crystal; symmetry; system; experiment; functional; remark; highest optical phonon frequency at Γ [1/cm]
rhombohedral V2Se3; R-3c, rhombohedral; -; -; HSE06; "not the ground state; doubtful; without LO-TO splitting"; 333
Ti3Mo3IrAl; R3; -; -; PET-MAD-S 1.6 (machine-learned potential); without LO-TO splitting; 333
VNi6Bi; P4/mmm; -3% biaxial strain in the (001) plane; -; HSE06; without LO-TO splitting; 296
Cd5ZnS3Se3; R3; -; -; MACE-MPA-0 (machine-learned potential); without LO-TO splitting; 249
MgZr4InC2; P-6m2; -; -; HSE06; without LO-TO splitting; 580
monoclinic NaRbGe2H6; Pm, monoclinic; -; -; r2SCAN; without LO-TO splitting; 1845
Sr2Pd3Ge; R-3m; -; -; HSE06; without LO-TO splitting; 186
B-type yttrium oxide; -; +1.5% uniaxial strain along [100]; unstrained Y2O3 (Ia-3): highest zone-centre phonon = 592 cm⁻¹ (powder, Raman); PBEsol; without LO-TO splitting; 599
LaNi4Cu; F-43m; -; -; HISS; without LO-TO splitting; 299
monoclinic Al2S3 (aluminum sulfide); C2/m, monoclinic; -1% biaxial strain in the (001) plane; -; rVV10; without LO-TO splitting; 529
Y4Ga2Al; R-3m; -; -; HSE06; without LO-TO splitting; 232
KNaCa2Cl2Br4; Amm2; -; -; PBEsol; without LO-TO splitting; 236